1. trigonal selenium (space group P3$_2$21): PET-OMat-S (machine-learned potential) mean atomic volume 29.8 A^3/atom; vs experimental value: volume = 27.10 Å³/atom (diffraction)